First-principles data

compound  symmetry  case  theory  remark  energy of formation [eV per atom]  measured
InGaAlN3  P3m1  -  PBEsol+D3(BJ)  doubtful: it includes the strain energy of another functional's geometry  -0.68  -
Zr3TaC4  Pm-3m  -  PBEsol  -  -0.88  -
TiMoRu2  P4/mmm  -  PET-OMAD-S (machine-learned potential)  -  -0.27  -
ordered PbZr0.5Hf0.5O3  P4/mmm  -  PBE  -  -2.51  -
MgTi2O5  Cmc21  -  revPBE  doubtful: it includes the strain energy of another functional's geometry  -2.81  MgTi2O5 (Cmcm): formation enthalpy = -2509.3 kJ/mol, or -3.251 eV/atom (298 K, solution calorimetry)
KLiAgI3  Pmm2  -  PBE+D3  -  -1.21  -
Ti3W2VN6  Amm2  -  PET-OMat-S (machine-learned potential)  -  -1.10  -
ordered HfTa0.5Nb0.5C2  Imma  Imma site ordering, fraction of unlike pairs = 62%  PET-MAD-S 1.6 (machine-learned potential)  -  -0.94  -
TiNbRu4  F-43m  -  rSCAN  doubtful: it includes the strain energy of another functional's geometry  -0.10  -
ordered MoS1.5Te0.5  P3m1  -  PBE+D3(BJ)  -  -0.78  -
SiO2  I41/amd  -  r2SCAN+D4  -  -2.90  SiO2 (low quartz (α-quartz), P3121): formation enthalpy = -910.9 kJ/mol (298 K)
ordered Cd0.5Zn0.5S0.75Se0.25  P3m1  -  LDA  doubtful: it includes the strain energy of another functional's geometry  -0.70  -
ordered PdGe0.5Si0.5  P21/m  -  r²SCAN  -  -0.47  -
ordered Sc0.4Ga0.4Al0.2N  I-4m2  -  PBEsol  -  -1.12  -
HfNb2WN2  P4mm  -  PBEsol  -  -0.73  -
B5N3As2  Imm2  -  PBEsol  -  -0.30  -
Mn6AlSnC2  P4/mmm  -  PBEsol  -  -0.19  -
TlInTe3  R3m  -  LDA  -  -0.17  -
Co2PF  R-3m  -  PBEsol  -  -0.62  -
gamma-Si3N4  -  -  PBE  doubtful: it includes the strain energy of another functional's geometry  -0.87  formation enthalpy = -776 kJ/mol, or -1.149 eV/atom (powder, oxide melt drop solution calorimetry)
ZrNbCu2  Amm2  -  PBE  -  0.03  -
Hf4Nb  P-3m1  -  PET-OMat-S (machine-learned potential)  -  0.09  -
ScAlO3  P4/mbm  -  MS2  doubtful: it includes the strain energy of another functional's geometry  -3.14  -
Lu2FeAlO6  I4/m  -  TPSS  not the ground state; doubtful: it includes the strain energy of another functional's geometry  -2.81  -